Formula  Symmetry  Case  Functional  Remark  Result  experiment
Ni3GeS4  I-42m  Cr substituting for Ni (site 1 of 2), 1 in 12  DFT (PBEsol)  -  density of states within about 0.4 eV of the Fermi level 0.745 states/eV per atom; spin polarisation near the Fermi level 4.99 %; largest spin moment on one atom 2.336 μB  -
monoclinic AgCNS  -  -  DFT (PBEsol)  -  volume 17.2 Å³ per atom  volume = 18.00 Å³/atom (293 K, diffraction)
rhombohedral Sr2CuO2At  R-3m  Co substituting for Cu, 1 in 4  DFT (r2SCAN)  -  lattice constant a 4.140 Å; lattice constant c 29.91 Å; mean distance from the doped site to its 2 nearest neighbours 1.768 Å; change in volume per atom 0.079 %  -
monoclinic ZrPdGe  P21/m  neutral Zr vacancy (next to 5 Ge, 6 Pd and 4 Zr), 36-atom cell, from the pure elements  MACE-MPA-0 (machine-learned potential)  -  defect formation energy 2.86 eV  -
tetragonal LuPb2  I4/mmm  -  DFT (r2SCAN)  -  volume 28.0 Å³ per atom  volume = 30.03 Å³/atom (diffraction)
hexagonal V4InGaC2  P-6m2  -  PET-OMat-S (machine-learned potential)  -  shear modulus (Hill average) 108.8 GPa; Young's modulus (Hill average) 263.3 GPa; elastic constant C11 284.1 GPa; elastic constant C12 69.39 GPa; elastic constant C13 96.44 GPa; elastic constant C33 272.8 GPa  -
Ta4MoWO12  C2/m  -  HSEsol  -  net moment 0.22 μB per atom  -
Ba6SeS4  C2/m  -  hybrid DFT (HSE06)  doubtful: it includes the strain energy of another functional's geometry  energy of mixing from Ba6S5 and Ba6Se5 in the C2/m structure 2.959 meV/atom  -
(11-20) rhombohedral HfTa2NbC4 surface  R3m  6.3 Å film  DFT (r2SCAN)  -  work function 3.93 eV  -
L12 Fe3Ga  Pm-3m  (311) surface, 4.3 Å film  DFT (r2SCAN)  -  mean distance to the nearest neighbour 2.433 Å; distance between the film's outermost nuclei 3.795 Å; shortest distance between two atoms 2.380 Å  -
tetragonal HfZrCN  I-4m2  -  hybrid DFT (HSE06)  -  density of states within about 0.4 eV of the Fermi level 0.200 states/eV per atom  -
cubic In6Ga2PtO8  Fm-3m  Hg substituting for In, 1 in 12  DFT (r2SCAN)  -  computed widest gap near the Fermi level 0.705 eV; computed gap between filled and empty levels 0.000 eV  -
BaMgS2  -  thin (001)-oriented layer, about 9 Å thick (on the ordered crystal's own axes), with Pb for the outermost Ba  HISS  -  ionization potential 5.99 eV  -
tetragonal CoAl4  I4/mmm  Ga substituting for Al (12-fold site), 1 in 36  optB86b-vdW  -  density of states within about 0.4 eV of the Fermi level 0.440 states/eV per atom  -
(11-20) trigonal Ca2Ni3CuSi2 surface  P3m1  7.9 Å film  hybrid DFT (HSE06)  -  computed band gap 0.00 eV  -
(111) cubic Sc6Sn2N surface  Fm-3m  5.1 Å film  hybrid DFT (HSE06)  -  work function 4.01 eV  -
monoclinic In3GaAl4Sb7As  Pm  -  DFT (PBEsol)  -  volume 30.3 Å³ per atom  -
(11-20) rhombohedral KBiSeTe surface  R3m  8.7 Å film  HISS+SOC  -  computed band gap 1.73 eV  -
(10-10) hexagonal Laves phase Be2Re surface  -  11.3 Å film  TASK  -  work function 4.25 eV  -
orthorhombic RhNi3Si2  Pmc21  -  r2SCAN+rVV10  -  volume 11.4 Å³ per atom  -
MgTl2SiTe2Se2  C2  -  hybrid DFT (HSE06)  -  volume 30.4 Å³ per atom  -
orthorhombic Bi3InSe6  Cmc21  -  r2SCAN+D3(BJ)-ATM  -  energy of formation -0.43 eV per atom  -
rhombohedral Mg4PdAg2  R-3m  neutral Mg antisite on the Pd site, 28-atom cell, from the pure elements  hybrid DFT (HSE06)  doubtful: it includes the strain energy of another functional's geometry  defect formation energy 1.86 eV  -
triclinic MgCd3Hg3S7  P1  Al substituting for Hg (site 1 of 3), 1 in 6  DFT-LDA  -  computed widest gap near the Fermi level 0.721 eV; computed gap between filled and empty levels 0.000 eV  -
CsTiTe2  C2/c  (001) surface, 8.8 Å film  DFT (r2SCAN)  -  largest spin moment on one atom 0.987 μB  -
tetragonal La5Zn2Sn  I4/mcm  -  DFT (r2SCAN)  -  density of states within about 0.4 eV of the Fermi level 1.088 states/eV per atom  -
monoclinic Hf3TiW4As8  Cm  -  DFT (r2SCAN)  -  density 11.24 g/cm³; mean distance to the nearest neighbour 2.562 Å; lattice constant a 12.56 Å; lattice constant b 6.954 Å; lattice constant c 9.018 Å; β of the conventional cell 134.0 °  -
ScSb3Se4Te2  -  two-dimensional crystal  DFT (PBEsol)  doubtful  ionization potential 5.59 eV  -
trigonal LuPtSn  P31m  neutral Pt antisite on the Sn site, 27-atom cell  hybrid DFT (HSE06)  -  density of states within about 0.4 eV of the Fermi level 0.372 states/eV per atom  -
rhombohedral Sc8ZrN6  R-3  neutral Sc vacancy (6-fold site), 30-atom cell, from the pure elements  DFT (PBEsol)  -  defect formation energy 4.71 eV  -
MgNi4Ga3  R-3m  Al substituting for Ga (8-fold site), 1 in 12  optPBE-vdW  -  substitution energy -0.59 eV  -
hexagonal K2HfH6  P-62m  -  WC  -  hole mass (harmonic mean over directions) 2.511 m_e  -